Simulation summary

DFT-HSE06 gives 2H delafossite silver aluminate (shear strain of +1.2% between the [11-20] and [1-100] directions) a calculated smallest direct gap of 4.192 eV, an energy relative to the unstrained cell of 0.672 meV/atom and a shear stress of 1.322 GPa.
HSE06+D3 predicts that tellurite (tellurium dioxide) (-4.5% (001) biaxial strain, out-of-plane dimension fixed) has a calculated smallest direct gap of 3.187 eV, an energy relative to the unstrained cell of 22.79 meV/atom and a mean in-plane stress, positive in tension of -5.423 GPa. As measured, unstrained TeO2 (Pbca) has an optical gap of 3.7 eV (optical absorption).
AM05 predicts that CdI6K2Sn [R3, No. 146] has a calculated smallest direct gap of 1.603 eV.
HSE06+D3(BJ) predicts that SSeSn [C2/m, No. 12] has a calculated smallest direct gap of 1.852 eV.
r2SCANh predicts that Al3As2InSb2 [R3m, No. 160] ((0001) plane strained biaxially by -0.75%) has a calculated smallest direct gap of 0.589 eV.
DFT (LDA) gives Ca2NbO6Sc [Fm-3m, No. 225] a calculated smallest direct gap of 2.781 eV.
DD-RSH-CAM predicts that zirconium molybdate (ZrMo2O8) [P-3m1, No. 164] has a calculated smallest direct gap of 5.982 eV.
DD-r2SCANH predicts that KTaN2 [Fd-3m] has a calculated smallest direct gap of 2.856 eV. Experimentally, KTaN2 (Pbca) has a band gap of 2.5 eV (powder, diffuse reflectance).
DFT-HSE06 predicts that BaCsFTe [P4/nmm, No. 129] has a calculated smallest direct gap of 2.059 eV.
DFT-PBEsol predicts that O6PbSrTi2 [P4/mmm, No. 123] (constrained to the BaSrTi2O6 lattice) has a calculated smallest direct gap of 2.003 eV.
RS-DDH predicts that gold(I) iodide (AuI) [Cmcm, No. 63] has a calculated smallest direct gap of 3.440 eV.
DFT-HSE06 predicts that C4H10Cl2N10Zn [C2/c] (at 16 GPa) has a calculated smallest direct gap of 5.521 eV.